First-principles data

W2Mo2Se7Te [P3m1], biaxially strained by +3% in the (0001) plane, cell otherwise fixed
functional: PBE+D3(BJ)
electron effective mass: 0.46 electron masses

FeNiB [Fmmm]
functional: DFT (PBEsol)
volume: 8.6 Å³ per atom

LaY5Al2O12 [Cm], [001]–[010] shear strain: +3.38%
functional: DFT (PBEsol)
computed smallest direct gap: 4.492 eV

Li2LaCd [Fm-3m]
functional: DFT (PBE)
computed band gap: 0.00 eV

Pb2SnSe2Te [I4mm]
functional: PET-MAD-S 1.6 (machine-learned potential)
volume: 31.4 Å³ per atom

Sc2InAlO6 [Cm]
functional: DFT (PBEsol)
electron effective mass: 0.39 electron masses

KMgAs [P4/nmm]
functional: PBEsol+D3(BJ)
computed smallest direct gap: 1.562 eV

NbSe2 [R3m], on the lattice of NbS2
functional: PBE+D3(BJ)
density of states within about 0.2 eV of the Fermi level: 0.772 states/eV per atom
mean Fermi velocity: 2.824 10⁵ m/s
Drude plasma energy (mean over directions): 3.180 eV
Drude plasma energy (in the basal plane): 3.819 eV
Drude plasma energy (along c): 1.087 eV
resistivity times mean free path, ρλ (mean over directions): 15.36 10⁻¹⁶ Ω m²
lab value: NbSe2 (P63/mmc): plasma energy = 2.71 eV (in the basal plane, from the integrated optical conductivity, on a single crystal), plasma energy = 1.21 eV (along c, from the integrated optical conductivity, on a single crystal); unstrained NbSe2 (P63/mmc): plasma energy = 2.71 eV (in the basal plane, conductivity sum rule to 8)

CuCrTe2 [P-4m2], on the lattice of CuAsTe2
functional: DFT (PBEsol)
density of states within about 0.2 eV of the Fermi level: 0.493 states/eV per atom
mean Fermi velocity: 3.380 10⁵ m/s
spin polarisation near the Fermi level: 86.48 %
largest spin moment on one atom: 3.282 μB

GaAlAsSb [R3m]
functional: DFT (LDA)
formation energy: -0.21 eV per atom

NaLiV2Se4 [P2/m]
functional: PW91
density of states within about 0.2 eV of the Fermi level: 0.924 states/eV per atom
spin polarisation near the Fermi level: 99.98 %
largest spin moment on one atom: 2.171 μB

ruthenium diselenide (RuSe2) [Pnnm], same cell size and shape as FeSe2
functional: PET-MAD-S 1.6 (machine-learned potential)
shear modulus (Hill average): 115.6 GPa
Young's modulus (Hill average): 298.6 GPa

titanium aluminide (TiAl) [P-6m2], P = 8 GPa
functional: DFT (PBEsol)
change in volume: -6.242 %

potassium aurate (KAuO2) [Cmcm], +1% axial strain in the [001] direction
functional: PBE+D3
remark: doubtful
hole mass (harmonic mean over directions): 2.268 m_e

PdAu3Sn [P3m1]
functional: PET-OMAD-S (machine-learned potential)
volume: 19.1 Å³ per atom

palladium silicide (Pd2Si) [Fm-3m], biaxial ε_∥ = +0.5%, (001) plane
functional: DFT (PBEsol)
remark: without LO-TO splitting
highest zone-center phonon: 329 cm⁻¹